{"formula": "rock-salt CrN", "sg": "Fm-3m", "xc": "HSE06+D3", "B_0 [GPa]": 291, "lab value": "bulk modulus 257 GPa (powder, 300 K, synchrotron X-ray diffraction in a large-volume press)"}
{"formula": "rock-salt BaTe", "xc": "r²SCANh", "lattice parameter a [Å]": 7.060, "lab value": "a = 6.99 Å (rock-salt, 298 K)"}
{"formula": "AlSb", "sg": "F-43m", "case": "on the r2SCAN+rVV10 structure", "xc": "r²SCAN+rVV10 with independent particles and HSE06's gap, at long wavelengths", "refr. index": 3.16, "n_max − n_min": 0.000, "lab value": "refractive index 3.2 (cubic, at 5000 nm)"}
{"formula": "hexagonal CuSe", "xc": "vdW-DF3-opt2", "enthalpy of formation [eV per atom]": -0.1, "lab value": "formation enthalpy -39.5 kJ/mol (298 K)"}
{"formula": "W", "xc": "HSE06 hybrid DFT", "V/N [Å³/atom]": 16, "lab value": "volume 15.85 Å³/atom (298 K, diffraction)"}
{"formula": "AlN", "xc": "revPBE+D3", "enthalpy of formation [eV per atom]": -1.4, "lab value": "formation enthalpy -318 kJ/mol (hexagonal, 298 K)"}
{"formula": "orthorhombic GdScS₃", "sg": "Pnma, orthorhombic", "xc": "vdW-DF2", "lattice parameter a [Å]": 7.170, "length of lattice vector b [Å]": 9.761, "cell parameter along the c axis [Å]": 6.596, "lab value": "a = 7.036, b = 9.457, c = 6.383 Å (diffraction, on the paper's own axes)"}
{"formula": "BaCuB2O5", "sg": "C2", "xc": "HSEsol", "enthalpy of formation [eV per atom]": -2.4}
{"formula": "rhombohedral Ag₅IO₆", "sg": "R3̄c, rhombohedral", "xc": "BLYP", "V/N [Å³/atom]": 15, "lab value": "volume 13.63 Å³/atom (diffraction)"}
{"formula": "Heusler Co2TiAl", "sg": "Fm-3m", "xc": "RPBE", "total magnetic moment per atom [Bohr magnetons per atom]": 0.2, "lab value": "saturation moment per atom 0.175 μB (L2_1)"}
{"formula": "orthorhombic La₄FeSb₂Se₁₀", "sg": "Pbcm, orthorhombic", "xc": "B3LYP", "calculated E_g^dir [eV]": 2.27}
{"formula": "Ti2GeC MAX phase", "sg": "P63/mmc", "xc": "rev-vdW-DF2", "lattice parameter a [Å]": 3.078, "cell parameter along the c axis [Å]": 12.908, "lab value": "a = 3.078, c = 12.934 Å (298 K)"}
{"formula": "1T-VSe₂", "sg": "P3̄m1, trigonal", "xc": "vdW-DF-cx", "remark": "the same as without the splitting, since it is a metal in vdW-DF-cx", "highest Γ-point phonon frequency including LO-TO splitting [cm⁻¹]": 354}
{"formula": "orthorhombic NaB₁₅", "sg": "Imma, orthorhombic", "xc": "PBE+D3", "V/N [Å³/atom]": 8, "lab value": "volume 7.92 Å³/atom (diffraction)"}
{"formula": "orthorhombic LaGaO3", "sg": "Pnma", "xc": "DFT-LDA", "remark": "of the electrons alone, at long wavelengths", "refr. index": 2.24, "n_max − n_min": 0.0361}
{"formula": "alpha-ZrPt", "xc": "revPBE", "enthalpy of formation [eV per atom]": -1.1, "lab value": "formation enthalpy -190 kJ/mol"}